Calculated properties

## c-BN, -3% uniaxial strain along [110]
HSE06@PBE results
calculated band gap: 5.57 eV
experimental value: unstrained BN (zincblende, F-43m): band gap = 6.2 eV (298 K)

## antifluorite Be2C, +1.6% biaxial strain in the (001) plane
GW (G0W0@PBE) results
calculated band gap: 1.71 eV

## rhombohedral HfVMoC2 in R3m, rhombohedral, on the lattice of TiVMoC2
DFT-LDA results
calculated band gap: 0.00 eV

## hexagonal LiNbO2 in P63/mmc, hexagonal, -1.5% biaxial strain in the (0001) plane
LAK results
calculated band gap: 2.03 eV

## cubic Li2CuSb in F-43m, cubic, -2% uniaxial strain along [111]
PBE0 results
calculated band gap: 1.37 eV

## trigonal BaMg2Sb2 in P-3m1, trigonal, +1.6% biaxial strain in the (0001) plane
PBE+D3 results
calculated band gap: 0.82 eV

## orthorhombic Sr2Si in Pnma, orthorhombic
SCAN results
calculated band gap: 0.58 eV

## tetragonal TaP in I41md, tetragonal
HSE06 hybrid DFT results
calculated band gap: 0.00 eV
experimental value: band gap = 0 eV (metallic, no gap)

## tetragonal ZrGeSb in P4/nmm, tetragonal, on the lattice of TiGeSb
PBE+SOC results
calculated band gap: 0.00 eV

## zinc-blende CdTe in F-43m, +1% biaxial strain in the (001) plane
GW (G0W0@PBE) results
calculated band gap: 1.31 eV
experimental value: unstrained CdTe (zincblende, F-43m): band gap = 1.43 eV (298 K)

## tetragonal HfSiC2 in P-4m2, tetragonal
PW91 results
calculated band gap: 0.00 eV

## zinc-blende AlP, -4.5% biaxial strain in the (001) plane
SCAN results
calculated band gap: 1.50 eV
experimental value: unstrained AlP (adamantine, F-43m): band gap = 2.41 eV (300 K)

## rhombohedral AgSbTe2
DFT (PBEsol) results
calculated band gap: 0.00 eV
experimental value: AgSbTe2 (alloy, Fm-3m): band gap = 0.3 eV (optical reflectance)

## wurtzite ZnO in P63mc
GW (G0W0@PBE) results
calculated band gap: 2.02 eV
experimental value: band gap = 3.37 eV (wurtzite)

## rhombohedral ordered In0.5Ga0.5N in R3m, rhombohedral, +1.2% uniaxial strain along [0001]
HSE06@PBE results
calculated band gap: 1.10 eV
experimental value: In0.5Ga0.5N (alloy, wurtzite, P63mc): band gap = 1.75 eV (film, 295 K, optical absorption)

## rock-salt CaSe in Fm-3m, cubic
DFT (PBEsol) results
calculated band gap: 1.87 eV
experimental value: band gap = 3.85 eV (NaCl structure, 2 K, indirect, X-Gamma)